CuGa2Te4 [I-42m], (101)-oriented surface, slab thickness = 15.5 Å; HSE06; theoretical band gap: 0.00 eV
Sc2ZnO4 [R3m], F_O center (site 2 of 4), substituted fraction x = 1/16; HSE06; theoretical width of the largest electronic gap close to E_F: 4.850 eV; theoretical HOMO-LUMO energy gap ΔE_HL: 0.000 eV
IrIn3 [Pnma]; HSE06; density of states within about 0.4 eV of the Fermi energy: 0.301 states/eV per atom
LiSiGeAs3 [Cc]; PET-MAD-S 1.6 (machine-learned potential); volume: 22.3 Å³ per atom
SrMgZn2 [R-3m]; PBEsol (remark: without LO-TO splitting); maximum zone-center phonon frequency (no LO-TO splitting): 281 1/cm
ScAg4 [I4/m]; PBEsol; volume: 17.2 Å³ per atom; vs measured: volume = 17.58 Å³/atom (diffraction)
ordered HgSe0.5Te0.5 [P-4m2], (100)-oriented surface, slab thickness = 20.2 Å; r2SCAN; mean distance to the closest neighbouring atom: 2.704 Å; extent of the slab's atomic coordinates along the surface normal: 18.67 Å; minimum nearest-neighbour distance: 2.596 Å
CoFe [P-6m2], neutral Fe vacancy, 36-atom cell, Co-rich; PBEsol (remark: doubtful: it relaxed to a cell whose proportions differ from the given one's by over 8%); defect formation energy: 1.81 eV
ilmenite magnesium metastannate; r2SCAN; formation energy from the elements: -2.35 eV per atom
Cs2YbCl4 [I4/mmm], neutral Cs vacancy, 35-atom cell; r2SCAN (remark: 4f levels left out; 4f moments left out); total magnetization of the cell: 0.999 Bohr magnetons; maximum site-projected spin moment: 0.075 Bohr magnetons
ordered Hf0.5Ti0.5S2 [P2_1], (001)-oriented surface, slab thickness = 12.2 Å; PBEsol; electron affinity: 4.73 eV
ScAgP2Se6 [P-31c], sheet, 1 layer; HISS; IP: 6.71 eV
rock-salt cadmium sulfide [Fm-3m], Ge_Cd center, substituted fraction x = 1/27; OFR2 (remark: doubtful: it includes the strain energy of another functional's geometry); substitution energy: 0.60 eV
TlCrVI6 [P312], (11-20) surface, 7.1 Å film; HISS; maximum site-projected spin moment: 3.735 Bohr magnetons
K6AsBi [P-6m2], (11-20) surface, 5.9 Å film; r2SCAN; IP: 2.01 eV
BiAlO3, (001)-oriented slab, thickness ≈ 10 Å, indices referred to the ordered cell, Ga substituted for the outermost Bi; LDA; IP: 5.59 eV
AlSeI [C2/m], Bi substituting for Se, 1 in 12; DSH; theoretical HOMO-LUMO energy gap ΔE_HL: 2.044 eV; total magnetization of the cell: 1 Bohr magnetons; maximum site-projected spin moment: 0.332 Bohr magnetons
Au3Ge2 [P-1]; PBEsol; unit-cell edge length a: 5.297 Å; unit-cell parameter b: 5.643 Å; cell length c: 6.735 Å; D_calc: 13.27 g/cc; mean distance to the closest neighbouring atom: 2.593 Å; minimum nearest-neighbour distance: 2.559 Å
BaNiRuGe2 [I-4m2], (100)-oriented surface, slab thickness = 6.1 Å; r2SCAN+rVV10 (remark: doubtful); work function Φ: 3.41 eV
YAlSi2 [P-3m1], (10-11)-oriented surface, slab thickness = 6.7 Å; r2SCAN+SOC; density of states within about 0.2 eV of the Fermi energy: 0.555 states/eV per atom
zircon gadolinium vanadate, Si_O center, substituted fraction x = 1/24; RS-DDH; theoretical HOMO-LUMO energy gap ΔE_HL: 1.654 eV; total magnetization of the cell: 44 Bohr magnetons; maximum site-projected spin moment: 6.943 Bohr magnetons
Pt4Ag [C2/m]; vdW-DF-cx; density of states within about 0.4 eV of the Fermi energy: 1.212 states/eV per atom
ordered W0.2Mo0.8S2 [Cm], 2D sheet, 1 monolayer; r2SCAN; IP: 6.09 eV
KScSeTe [R3m], (11-20) surface, 6.1 Å film; AM05; electron affinity: 3.00 eV
Cu3Sn [Pm-3m], (111) surface, 4.4 Å film; HSE06; work function Φ: 4.44 eV
Ti5Nb2 [C2/c], (001)-oriented surface, slab thickness = 13.4 Å; MACE-MPA-0 (machine-learned potential); surface energy σ: 1.93 J/m²
Tl2HfSe3 [P2_1/m], (010)-oriented surface, slab thickness = 7.9 Å; BLYP; electron affinity: 3.16 eV
zinc-blende GaN [F-43m], Sc substituting for Ga, 1 in 16; HSE06; theoretical width of the largest electronic gap close to E_F: 3.171 eV; theoretical HOMO-LUMO energy gap ΔE_HL: 3.171 eV; vs measured: undoped GaN (zinc-blende, F-43m): band gap = 3.27 eV (approximate value)
Ta5NbMo6 [Immm], (001)-oriented surface, slab thickness = 6.8 Å; LDA; density of states within about 0.2 eV of the Fermi energy: 1.102 states/eV per atom
WMo3Ge5Si3 [P4mm], neutral Si_Mo center (next to 9 Ge and 1 Si), 48-site supercell, all Δμ = 0 relative to the elemental phases; PBEsol; defect formation energy: 4.00 eV
D03 Fe3Ge, Sn_Fe center (next to 4 Fe and 4 Ge), substituted fraction x = 1/24; r2SCAN+rVV10; density of states within about 0.4 eV of the Fermi energy: 0.600 states/eV per atom; spin polarisation of the electronic states near the Fermi level: -43.59 %; total magnetization of the cell: 56.3 Bohr magnetons; maximum site-projected spin moment: 2.838 Bohr magnetons
FeTi2Si2 [C2/m], Sb_Si center (next to 3 Fe, 1 Si and 5 Ti), substituted fraction x = 1/12; HISS (remark: doubtful: the average over energy may be far from the value at the Fermi level itself, and can even change the other way); density of states within about 0.4 eV of the Fermi energy: 0.333 states/eV per atom